Compound & Symmetry & Case & expt. & Functional & Remark & Result \\
\hline
ordered Ba0.5Ca0.5Mo2O4 & Amm2 & +3.6% uniaxial strain along [001] & - & DFT (r2SCAN) & - & wavenumber of the lowest-lying optical phonon at the Brillouin zone centre (negative if imaginary) 84.92 cm^-1 \\
BeAg2SnTe4 (beryllium silver tin telluride) & I-42m & - & - & DFT (LDA) & - & mean density of states in a window of roughly ±0.2 eV centred on EF 0.209 states/eV per atom \\
C4Si3Ti & P3m1 & - & - & DFT-PBEsol & - & cell volume per atom 11.0 Å^3/atom \\
Ti-Zn compound TiZn5 & Cmmm & - & - & PET-MAD-S 1.6 (machine-learned potential) & - & wavenumber of the lowest-lying optical phonon at the Brillouin zone centre (negative if imaginary) 98.91 cm^-1 \\
HSbS2 & C2/m & +0.8% biaxial strain in the (010) plane & - & r2SCAN+D3(BJ) & - & theoretical band gap 1.52 eV \\
LuCuGe (lutetium copper germanide) & P6_3/mmc & - & - & BEEF-vdW & - & ΔHf -0.58 eV/atom \\
In2NOTi6 & Fm-3m & - & - & DFT-PBEsol & - & mean density of states in a window of roughly ±0.4 eV centred on EF 1.198 states/eV per atom; DOS spin polarization near EF 3.61 %; highest spin magnetic moment among all atomic sites 0.128 Bohr magnetons; energy of mixing ΔE_mix (reference states: Ti3InN and Ti3InO, both in space group Pm-3m) 3.234 meV per atom \\
lithium hexafluorophosphate & Fm-3m & - & - & DFT-PBEsol & - & theoretical band gap 7.67 eV \\
Cd2HgSe3 (cadmium mercury selenide) & P-4m2 & - & - & DFT-PBEsol & - & wavenumber of the lowest-lying optical phonon at the Brillouin zone centre (negative if imaginary) 22.18 cm^-1 \\
RbReCl6 & R-3 & - & - & DFT-PBEsol & - & transverse wave speed cT in a polycrystalline solid 1.170 km s⁻¹; Debye temperature (elastic) 131.0 K \\
CoN2S2Si2 & C2/m & at 2 GPa & - & r2SCAN+rVV10 & - & mass per unit volume 3.380 g cm⁻³; ⟨dNN⟩ 1.924 Å; mean first-shell distance at the Si site 1.753 Å \\
Y-Pd-Sn compound YPdSn & P-62m & - & - & SevenNet-l3i5 (machine-learned potential) & - & cell volume per atom 22.1 Å^3/atom \\
sodium hydride & R3m & - & NaH (Fm-3m): volume = 14.53 Å³/atom (diffraction) & DFT (LDA) & - & cell volume per atom 13.1 Å^3/atom \\
Ta-Zr-Mo-Al compound TaZr3Mo3Al & R3 & - & - & DFT-PBEsol & - & mean density of states in a window of roughly ±0.2 eV centred on EF 1.012 states/eV per atom; VRH shear modulus G 57.63 GPa; E_Hill 154.5 GPa; c11 234.5 GPa; c12 122.9 GPa; c13 124.8 GPa \\
MgSn5 & P-62m & - & - & AM05 & - & cell volume per atom 25.3 Å^3/atom \\
ScAlF6 (scandium aluminum fluoride) & Fm-3m & - & - & PET-MAD-S 1.6 (machine-learned potential) & - & speed of sound (longitudinal, polycrystalline) 8.121 km s⁻¹; transverse wave speed cT in a polycrystalline solid 4.457 km s⁻¹; Debye temperature (elastic) 614.7 K \\
AcCuO6Te & P312 & - & - & mBEEF & doubtful & orientationally averaged effective hole mass (harmonic average) 5.006 mₑ \\
Ba3PtO4 & I4/mmm & - & - & hybrid DFT (HSE06) & - & cell volume per atom 18.1 Å^3/atom \\
Pb3SrO4 (lead strontium oxide) & Pm-3m & - & - & DFT (r2SCAN) & - & cell volume per atom 17.6 Å^3/atom \\
Ge2LaNiSi & I4mm & - & - & MS0 & - & mean density of states in a window of roughly ±0.2 eV centred on EF 0.235 states/eV per atom \\
Pt-Cu-Al compound Pt4CuAl3 & P4/mmm & - & - & DFT-PBEsol & - & cell volume per atom 14.0 Å^3/atom \\
ordered Ba2Al0.5Ga0.5Te4 & Pm & - & - & DFT (LDA) & doubtful: it includes the strain energy of another functional's geometry & ΔHf -1.14 eV/atom \\
YAgSi (yttrium silver silicide) & P-6m2 & - & - & DFT (r2SCAN) & - & mean density of states in a window of roughly ±0.2 eV centred on EF 0.465 states/eV per atom; mean magnitude of the group velocity on the Fermi surface 5.940 10⁵ m/s; VRH shear modulus G 42.17 GPa; E_Hill 107.8 GPa; c11 196.8 GPa; c12 67.07 GPa \\
BaIrRhO6 (barium iridium rhodium oxide) & P312 & - & - & HISS & - & cell volume per atom 14.6 Å^3/atom \\